First-principles data

| Compound | Space group | Case | Functional | Calculated band gap [eV] | expt. |
|---|---|---|---|---|---|
| BaSrSb4O12 | #10 | under uniaxial strain of +2.25% in the [100] direction | vdW-DF2 | 2.71 | - |
| NbNO | #109 | - | GW (G0W0@PBEsol) | 1.89 | NbNO (P21/c): band gap = 2.1 eV (film) |
| Ta2O5 | Cmmm | +1% uniaxial strain along [010] | r2SCAN+rVV10 | 2.63 | unstrained Ta2O5 (phase not stated): band gap = 4.0 eV (approximate) |
| Tl2VCS | #187 | - | HSEsol | 0.00 | - |
| Li2TaNbO6 | #148 | under uniaxial strain of +1.5% in the [0001] direction | HSE06@PBE | 4.68 | - |
| SrMnS3 | #186 | - | PBEsol | 0.00 | - |
| W3Al | #71 | under uniaxial strain of +3.6% in the [001] direction | LDA | 0.00 | - |
| PtNiS2 | #47 | biaxial ε_∥ = +3%, (001) plane | PBEsol+SOC | 0.00 | - |